DFT results

Formula & Symmetry & Case & experiment & Method & Remark & Calculated energy band gap [eV] \\
\hline
HfCo₂ & Fd-3m & - & - & PW91 & - & 0.00 \\
In₅N₂P₂As & I-4m2 & - & - & LDA & - & 0.00 \\
Hg₄PbSiP₄ & Amm2 & P = 4 GPa & - & PBEsol & - & 0.00 \\
CdHg₂SeTe₂ & P3m1 & applied [1-100]–[11-20] shear of +1.8% & - & HSE06 & doubtful: the gap is so narrow that the bands may be crossed or inverted & 0.14 \\
InGa2As3 & P63mc & - & - & PBEsol+D3(BJ) & - & 0.00 \\
chalcopyrite magnesium silicon phosphide & I-42d & -1.6% uniaxial deformation along [001] & unstrained MgSiP2 (chalcopyrite, I-42d): band gap = 2.34 eV (UV-vis-NIR transmittance) & PBEsol & - & 1.06 \\
TaVO5 & Pm & at 3 GPa & - & HSE06 & - & 2.23 \\
Zn₂Ge & Fd-3m & - & - & revPBE & - & 0.00 \\